Calculated properties

At the r²SCAN level, the (0 2 1) surface plane of YSeF (No. 63) shows an E_surf of 0.51 J/m².
At the the study of a defect (r2SCAN+rVV10, against HSE06's band edges) level, Ti on Mg's site in Mg3Se2S (Cc) shows an energy of formation of the defect with the Fermi energy at the gap centre, in the growth limit that favours it of 1.12 eV.
At the r2SCAN+rVV10 level, YbAu2In (No. 225) shows a mean atomic volume of 20.5 A^3/atom. In the lab, it shows a volume of 20.18 Å³/atom (diffraction).
According to B3LYP, Y8TiV7O32 (No. 82) has a ΔHf of -3.28 eV per atom.
At the the study of a defect (r2SCAN, against HSE06's band edges) level, the point defect Ni_Cu in stannite Cu2ZnGeS4 (No. 121) shows an energy of formation of the defect with the Fermi energy at the gap centre, in the growth limit that favours it of 0.63 eV.
According to r2SCAN+rVV10, Ni4Sb3Te5 (No. 146) has a shear modulus μ of 50 GPa and a Young's modulus (Y) of 126 GPa.
At the r²SCAN level, AlS (No. 160) shows a mean atomic volume of 22.7 A^3/atom.
At the G0W0 with the Bethe-Salpeter equation (from r2SCAN) level, tetragonal scheelite BiVO4 (No. 88) (remark: estimated for the indirect exciton, with the direct one at 3.26 eV) shows a calculated G0W0+BSE optical gap of 3.19 eV.
According to DD-r2SCANH with spin-orbit coupling, MgGa2SiN4 (No. 31) has a lowest direct band-to-band transition energy minus band gap in DD-r2SCANH of 0.08 eV.
At the r²SCAN level, the (0 0 1) surface plane of ThCoGe (No. 129) (spin polarization neglected) shows an electron work function of 2.30 eV.
At the r2SCAN+rVV10 level, NaSiP (No. 186) shows a mass density of 2.24 g/cc, a formation energy with respect to competing phases of 90 meV/atom and an atomisation energy per atom of 3.52 eV per atom.
At the HSEsol level, Sr3Ga2As4 (No. 15) shows a ΔHf of -1.01 eV per atom.
At the r²SCAN level, NbCo4Ga3 (No. 229) shows a maximum magnetic moment on an individual atom of 1.10 Bohr magnetons, a magnetization of 0.00 T, an abs(P(EF)) of 0.00 % and an energy gain of the FM state over the most stable alternative spin configuration of -13 meV per magnetic atom.
At the r²SCAN level, interstitial Al in V8C7 (P4332) shows a binding energy of a single interstitial Al atom of -5.01 eV, an intercalation voltage for one added Al atom of -1.67 V, a relaxation volume Ω_rel of an interstitial aluminum atom of 11.9 Å³ and an Al-induced change in net cell magnetic moment (one atom added) of 0.00 Bohr magnetons.
At the r²SCAN level, VFeAs2 (No. 60) shows a B0 of 96 GPa.
According to r2SCAN+U, delafossite CuFeO2 (No. 166) has a net spin moment of 0.00 μB/atom. Experiment gives it a saturation moment per atom of 1.25 μB (delafossite, rhombohedral, powder, in a saturating field, 8 K, pulsed-field magnetization).